Simulation summary

At the r2SCAN level, the (112) facet of SrNiO₂ (No. 62) (spin-restricted) shows a surface energy per unit area of 1.19 J m-2.
At the r2SCAN level, LaTh2C6 (C2/c) shows a formation energy per atom of -0.36 eV per atom.
At the r2SCAN level, BaMg₂₀B₃₂ (No. 191) shows a net spin moment of 0.00 μB/atom.
At the r2SCAN level, GaNbO₂ (No. 187) shows a density ρ of 6.63 g/cm³, an energy relative to competing phases of 74 meV per atom, a cohesive energy of 5.76 eV per atom and a total DOS at the Fermi energy of 0.12 per eV per atom.
At the r2SCAN level, NbMoO₄ (No. 60) shows a K0 of 242 GPa.
According to r2SCAN+rVV10, CsCuBeTe₂ (No. 57) has a net spin moment of 0.00 μB/atom.
According to r2SCAN, the (110) facet of Ba₃Pt₇Au₈ (No. 65) has a work function of 4.12 eV.
At the r2SCAN level, Ba₆La₃Cu₆Ta₃O₂₅ (No. 25) (remark: the crystal is unstable) shows an O₂ release energy of 0.32 eV per molecule.
According to HSE06, Li2ZnOsO6 (R3) has a calculated Eg of 2.02 eV.
According to r2SCAN+rVV10, the (0001) facet of CaLaAlSiTe₂ (No. 166) has a surface energy per unit area of 0.14 J m-2.
According to r2SCAN+U, Ni₆GeO₈ (No. 225) has an average volume per atom of 9.7 Å^3/atom.
According to r2SCAN, ordered SiSe₀.₅S₁.₅ (No. 14) has an average volume per atom of 26.9 Å^3/atom.
At the r2SCAN level, TlGaSe₂ (No. 140) shows an average volume per atom of 26.7 Å^3/atom. As measured, it has a volume of 26.01 Å³/atom (diffraction).
At the r2SCAN level, BaBeGeO₄ (No. 159) shows an average volume per atom of 13.8 Å^3/atom.
At the r2SCAN level, Cu2MgGeO4 (Pc) shows a calculated Eg of 0.34 eV.
According to HSE06, SrCa₃GeSi (No. 11) has a calculated Eg of 0.81 eV.
According to r2SCAN+rVV10, Ba₂SrTeO₆ (No. 12) has a formation energy per atom of -2.65 eV per atom.
At the PBEsol level, LaZn2Ga4 (P-4m2) shows a net spin moment of 0.00 μB/atom.
According to DD-RSH-CAM with spin-orbit coupling, Zn₄TiW₃O₁₂ (No. 8) has a calculated bandgap difference (lowest direct − fundamental, DD-RSH-CAM) of 0.07 eV.
At the r2SCAN+rVV10 level, ordered Sr₀.₇₅Ca₀.₂₅Bi₃ (No. 229) shows an average volume per atom of 31.3 Å^3/atom.
According to HSEsol, Cs₂Li₂SeS (No. 51) has a formation energy per atom of -1.32 eV per atom.
According to HSE06, Li₁₀Mg₂O₇ (No. 12) has a calculated Eg of 5.85 eV.
At the PBEsol level, ReRuAlSi2 (I4mm) shows a K0 of 232 GPa.
At the r2SCAN level, Lu₂Si₄CN₆ (No. 14) shows a density ρ of 6.25 g/cm³, an energy relative to competing phases of -27 meV per atom and a cohesive energy of 6.28 eV per atom.
According to r2SCAN+rVV10, the (100) facet of Tl₂ReTc₃O₁₆ (No. 2) has an electron affinity Eea calculated with a semilocal XC functional of 6.24 eV.
According to r2SCAN, ZrCuGe (No. 62) has a net spin moment of 0.00 μB/atom.
At the r2SCAN level, the (101̄0) facet of NiPd₂Te₂ (No. 150) (spin-restricted) shows a work function of 4.97 eV.
At the HSE06 level, Cd2TeO5 (Cmcm) shows an average volume per atom of 14.5 Å^3/atom.
According to HSE06, SiC (P63) has a formation energy per atom of -0.24 eV per atom. Measurements on SiC (β, cubic, F-43m) find a formation enthalpy of -65.3 kJ/mol (298 K).
At the a fit to the RPA's screening (on r2SCAN's bands) level, Li₂MgC₃ (No. 118) shows a screening parameter μ of 1.25 Å⁻¹.
According to r2SCAN, the (101̄) facet of Sc₂ZrMoN₄ (No. 13) has a surface energy per unit area of 1.35 J m-2.
According to r2SCAN, the (101̄0) facet of α-MnTe (No. 194) has a surface energy per unit area of 0.44 J m-2.